Calculated properties

| Compound | Space group | System | Functional | Volume [Å³/atom] | measured |
|---|---|---|---|---|---|
| SrGd$_{2}$Fe$_{2}$O$_{7}$ | Cmc2$_{1}$ | - | r2SCAN+U | 12.5 | - |
| Bi$_{3}$GaPoTe$_{4}$ | P3m1 | - | r2SCAN+D4 | 33.4 | - |
| BaAg2TiSe4 | Cc | - | r2SCAN | 29.6 | - |
| L11 AgSbTe$_{2}$ | - | - | PBE | 28.7 | AgSbTe2 (P4/mmm): volume 27.91 Å³/atom (293 K, diffraction) |
| Sc$_{2}$V$_{2}$O$_{7}$ | Fd$\bar{3}$m | - | r2SCAN+U | 10.3 | - |
| KTaS$_{3}$ | Cc | - | HSE06 | 28.8 | - |
| Pd$_{2}$CdIn | Fm$\bar{3}$m | - | r2SCAN | 17.1 | - |
| CaMn$_{2}$P$_{2}$ | P$\bar{3}$m1 | - | r2SCAN | 19.4 | - |
| PtGeSe | Pca2$_{1}$ | - | r2SCAN+rVV10 | 18.4 | volume 18.24 Å³/atom (diffraction) |
| CaBiO$_{2}$I | Cmcm | - | r2SCANh | 21.6 | - |
| LiSbO$_{3}$ | C2/c | - | r2SCAN | 11.6 | LiSbO3 (Pnna): volume 10.78 Å³/atom (diffraction) |
| Heusler Rh$_{2}$NiSn | - | non-spin-polarized | r2SCAN | 14.4 | Rh2NiSn (Fm-3m): volume 14.44 Å³/atom (diffraction) |